{"compound": "BaIr3As2", "space_group": "P6/mmm, hexagonal", "method": "r²SCAN", "volume [Å³ per atom]": 18.6}
{"compound": "NaCuPd2O4", "space_group": "P42/mmc", "system": "double counting: following, kelvin: 600", "method": "PBEsol+DMFT at 600 K", "magnetic-ion PDOS normalized to the total DOS at the poorer DMFT gap edge (0 when the gap is absent or determined by a wide band) [%]": 0.0}
{"compound": "Mn2Fe6O11", "space_group": "P1, triclinic", "method": "r2SCAN+rVV10", "magnetic moment per atom [Bohr magnetons per atom]": 0.00}
{"compound": "TiNb2Ge2", "space_group": "P4/mbm, tetragonal", "system": "no spin", "method": "r²SCAN", "E_form [eV per atom]": -0.61}
{"compound": "Pt2Be", "space_group": "I4/mmm, tetragonal", "method": "r²SCAN", "ρ [g/cm3]": 17.44, "formation energy ΔE_cp relative to the most competing phases [meV per atom]": -11, "cohesive energy (E_coh) [eV per atom]": 5.64, "density of states at the Fermi level [per eV per atom]": 0.33}
{"compound": "RbAg3Se2", "space_group": "C2/m, monoclinic", "method": "r²SCAN", "ρ [g/cm3]": 6.24, "formation energy ΔE_cp relative to the most competing phases [meV per atom]": -15, "cohesive energy (E_coh) [eV per atom]": 2.92}
{"compound": "BaPbTi2O6", "space_group": "P4mm, tetragonal", "method": "r²SCAN", "bulk modulus B [GPa]": 88}
{"compound": "Ti2MoN3", "space_group": "P-62m, hexagonal", "method": "r²SCAN", "maximum local magnetic moment [μB]": 0.12, "net magnetization [T]": 0.10, "magnitude of the spin polarization at the Fermi level [%]": 40, "energy by which FM order is favored over the best competing order [meV per magnetic atom]": 2}
{"compound": "CsIO4 (cesium metaperiodate)", "space_group": "I4_1/a, tetragonal", "method": "r2SCAN+rVV10", "magnetic moment per atom [Bohr magnetons per atom]": 0.00}
{"compound": "LiMg3Mn2Te6", "space_group": "P1, triclinic", "method": "r²SCAN", "magnetic moment per atom [Bohr magnetons per atom]": 0.75}
{"compound": "Cs3BiS3", "space_group": "P2_13, cubic", "method": "r2SCAN+rVV10", "volume [Å³ per atom]": 38.1}
{"compound": "Mn3Pd7O20", "space_group": "P2/m, monoclinic", "method": "r2SCAN+U", "volume [Å³ per atom]": 11.3}
{"compound": "Ca4Fe2O7", "space_group": "C2/m, monoclinic", "method": "r2SCAN+U", "magnetic moment per atom [Bohr magnetons per atom]": 0.00}
{"compound": "Zr2PdAu3Zn2", "space_group": "P4/nmm, tetragonal", "method": "GGA-PBE", "bulk modulus B [GPa]": 134}
{"compound": "LuIr2Ge2", "space_group": "P4/nmm", "method": "GGA-PBE", "E_form [eV per atom]": -0.67}
{"compound": "MgTi3O5", "space_group": "Cm, monoclinic", "method": "r²SCAN", "volume [Å³ per atom]": 10.1}
{"compound": "Gd2O3 (gadolinium(III) oxide)", "space_group": "Pnma, orthorhombic", "method": "r²SCAN", "E_form [eV per atom]": -3.62, "measured": "Gd2O3 (Ia-3): formation enthalpy = -1819.6 kJ/mol (298.15 K)"}
{"compound": "ThIr", "space_group": "Pnma, orthorhombic", "method": "r²SCAN", "volume [Å³ per atom]": 23.5}
{"compound": "MnMoTeO6", "space_group": "P2_12_12, orthorhombic", "method": "r2SCAN+U+rVV10", "magnetic moment per atom [Bohr magnetons per atom]": 0.00}
{"compound": "Lu2CdSnO6", "space_group": "R3", "method": "r2SCANh", "volume [Å³ per atom]": 13.1}
{"compound": "HfVCoAl", "space_group": "F-43m", "method": "GGA-PBE", "E_form [eV per atom]": -0.27}
{"compound": "emplectite BiCuS2", "method": "HSEsol", "E_form [eV per atom]": -0.36, "measured": "formation enthalpy = -138.2 kJ/mol (298 K, EMF)"}
{"compound": "Al(CO3)(OH)·H2O", "space_group": "Cc, monoclinic", "method": "HSE06", "calculated VBM–CBM gap [eV]": 6.95}
{"compound": "La2MgRuO6", "space_group": "R-3, rhombohedral", "method": "r²SCAN", "E_form [eV per atom]": -2.87}
{"compound": "Tl3OI", "space_group": "R-3, rhombohedral", "method": "HSE06", "calculated direct gap E_g^dir [eV]": 1.68}
{"compound": "MoFeCoP", "space_group": "I-42m", "method": "GGA-PBE", "magnetic moment per atom [Bohr magnetons per atom]": 0.53}
{"compound": "BiAu3S3", "space_group": "R3c, rhombohedral", "method": "r2SCAN+rVV10", "ρ [g/cm3]": 9.47, "formation energy ΔE_cp relative to the most competing phases [meV per atom]": 17, "cohesive energy (E_coh) [eV per atom]": 3.50}
{"compound": "KAuSe", "space_group": "Cmcm", "method": "HSE06", "calculated VBM–CBM gap [eV]": 2.74}
{"compound": "K3As7", "space_group": "R3m, rhombohedral", "method": "r2SCAN+rVV10", "volume [Å³ per atom]": 33.6}
{"compound": "NpTc2", "space_group": "I41/amd", "method": "r²SCAN", "volume [Å³ per atom]": 18.1}
{"compound": "BeO", "space_group": "Fm-3m", "method": "r²SCAN", "volume [Å³ per atom]": 5.9, "measured": "BeO (P63mc): volume = 6.90 Å³/atom (diffraction)"}
{"compound": "VMnP2", "space_group": "Pmc2_1, orthorhombic", "method": "r²SCAN", "remark": "the magnetic order is undecided", "maximum local magnetic moment [μB]": 2.80, "net magnetization [T]": 0.40, "magnitude of the spin polarization at the Fermi level [%]": 24, "energy by which FM order is favored over the best competing order [meV per magnetic atom]": 0.7}